According to PBEsol, triclinic ZnGaAlSeS$_2$Te [P1, #1] has a lowest ω$_{opt}$(Γ) (< 0 if imaginary) of 72.99 cm-1, an average ε$_∞$ of 7.214 and a directionally averaged long-wavelength refractive index of 2.686.
According to r2SCAN+D4, tetragonal ZnCdS$_2$ [P4/mmm, #123] has a near-Fermi-level density of states (DOS, window half-width ≈ 0.4 eV) of 0.164 states/eV per atom.
At the HSE06 level, tetragonal PtV$_2$Si$_2$ [P4/mbm, #127] (at the lattice parameters of PtNi$_2$Si$_2$) shows a calculated band-gap energy of 0.00 eV.
According to PET-OMAD-S+D3(BJ) (machine-learned potential), Sr2ZnPBi [P21/m] (remark: without LO-TO splitting) has a top zone-centre optical mode of 378 cm-1.
At the PBEsol level, C3Ge3Si2 [Pmm2] shows a near-Fermi-level density of states (DOS, window half-width ≈ 0.2 eV) of 0.163 states/eV per atom.
At the SCAN+rVV10 level, trigonal TlGaAlP$_3$ [P3m1, #156] shows an E$_f$ of -0.29 eV per atom.
At the r2SCAN level, ZrSn3S6Se2 [C2/m] shows an E$_f$ of -0.75 eV per atom.
According to PBEsol, orthorhombic Zr$_3$MoPd$_2$Si$_3$ [Amm2, #38] (remark: doubtful) has a total EPC strength λ of 0.417 and an electronic mean free path at T = 300 K of 3.655 nm.
At the PET-OMAD-S (machine-learned potential) level, Mg2Y3Al [P-3m1] shows a lowest ω$_{opt}$(Γ) (< 0 if imaginary) of 90.90 cm-1.
At the r2SCAN+SOC level, tetragonal V$_3$Ta$_2$WC$_6$ [P4mm, #99] shows an E$_f$ of -0.48 eV per atom.
According to PET-OMat-S (machine-learned potential), orthorhombic Ta$_2$TiFe$_3$Co$_3$Si$_3$ [Imm2, #44] has a B$_0$ of 221 GPa.
According to HSE06, trigonal Sc$_2$InN$_3$ [P$\bar{3}$m1, #164] (4 GPa) has an atomic volume of 11.5 Å3/atom.
According to HSE06, orthorhombic Hf$_3$TaC$_4$ [Cmmm, #65] has a B$_0$ of 274 GPa.
At the HSE06 level, monoclinic Ga$_2$S$_2$Se [Cc, #9] (under biaxial strain of -2% in the (001) plane) shows a lattice parameter a of 11.22 Å, a unit-cell edge length b of 6.549 Å, a lattice constant c of 7.232 Å, a crystallographic density D$_x$ of 4.101 g/cc, a mean nearest-neighbour (NN) spacing of 2.271 Å and a shortest Ga–neighbor distance in the first coordination shell of 2.202 Å.
According to GAM, rhombohedral NaSr$_2$InI$_6$ [R3, #146] has an average ε$_∞$ of 3.707, a directionally averaged long-wavelength refractive index of 1.925 and a birefringence Δn (n$_e$ − n$_o$) of -0.018.
According to rMGGAC, trigonal InAl$_3$P$_2$Sb$_2$ [P3m1, #156] has a calculated smallest valence-to-conduction band gap at the same k-point of 1.266 eV.
At the r2SCAN level, InP [P63/mmc] shows a lattice parameter a of 3.850 Å, a lattice constant c of 6.563 Å, a crystallographic density D$_x$ of 5.747 g/cc, a mean nearest-neighbour (NN) spacing of 2.763 Å and a mean In–neighbor distance (6 nearest neighbors) of 2.763 Å. In experiments on InP (cubic, F-43m), the density is 4.81 g/cm³ (300 K).
According to HSE06, B8 aluminum arsenide has an atomic volume of 18.0 Å3/atom. In experiments on AlAs (F-43m), the volume is 22.67 Å³/atom (diffraction).
At the HLE16 level, monoclinic Ag$_2$CdSiSe$_2$Te$_2$ [C2, #5] shows a reciprocal of the direction-averaged inverse hole effective mass of 1.260 m_0.
At the PBEsol level, perovskite gadolinium scandate (ε_[001] = -2%, uniaxial) shows a net spin moment of 1.40 μB/atom.
According to rSCAN, cubic TiCu$_2$Zn [Fm$\bar{3}$m, #225] (at the lattice parameters of ZrCu$_2$Zn) has a near-Fermi-level density of states (DOS, window half-width ≈ 0.2 eV) of 0.449 states/eV per atom and a mean Fermi velocity ⟨v$_F$⟩ of 4.402 10⁵ m/s.
At the mBEEF level, tetragonal BaPtSn$_2$Si [I4mm, #107] shows an atomic volume of 24.0 Å3/atom.
At the SevenNet-l3i5 (machine-learned potential) level, monoclinic SnSe$_2$O$_6$ [P2$_1$/c, #14] (under biaxial strain of -2.4% in the (100) plane) shows a lowest ω$_{opt}$(Γ) (< 0 if imaginary) of 35.32 cm-1.
According to LDA, tetragonal SrAl$_2$Te$_4$ [P4/nbm, #125] (under biaxial strain of -1% in the (110) plane) has a strain energy E$_s$ of 1.749 meV atom⁻¹ and a ⟨σ$_∥$⟩ (tension positive) of -0.770 GPa.